{"compound": "monoclinic Mg6SeTe5", "space_group": "Cm", "method": "PBEsol", "bulk modulus B [GPa]": 38}
{"compound": "TiZrMo4N6", "space_group": "P3m1", "method": "MACE-MPA-0 (machine-learned potential)", "bulk modulus B [GPa]": 325}
{"compound": "zinc-blende MgTe", "method": "revPBE+D3(BJ)", "bulk modulus B [GPa]": 39}
{"compound": "Pb2NbRuO6", "space_group": "P4/mmm", "method": "SevenNet-l3i5 (machine-learned potential)", "bulk modulus B [GPa]": 162}
{"compound": "NiO", "space_group": "R-3m", "method": "PBEsol", "bulk modulus B [GPa]": 224, "expt.": "bulk modulus = 173.7 GPa (298 K, Voigt-Reuss-Hill average of measured pseudocubic elastic constants)"}
{"compound": "tetragonal NaLiPdH4", "space_group": "I-4m2", "method": "PET-OMAD-S (machine-learned potential)", "bulk modulus B [GPa]": 27}
{"compound": "Hf4S7Se", "space_group": "Pm", "method": "PET-OMAD-S+D3(BJ) (machine-learned potential)", "bulk modulus B [GPa]": 45}
{"compound": "MoVN2", "space_group": "Pmm2", "method": "SevenNet-l3i5 (machine-learned potential)", "bulk modulus B [GPa]": 342}
{"compound": "GeSSe", "space_group": "P21/m", "method": "PBE+D3(BJ)", "bulk modulus B [GPa]": 39}
{"compound": "hexagonal La2Pb", "space_group": "P63/mmc", "method": "PBE", "bulk modulus B [GPa]": 44}
{"compound": "cubic MnZn3", "space_group": "Pm-3m", "method": "WC", "remark": "not the ground state", "bulk modulus B [GPa]": 130}
{"compound": "MoRuSe2Te2", "space_group": "P2/m", "method": "PET-OMat-S (machine-learned potential)", "bulk modulus B [GPa]": 94}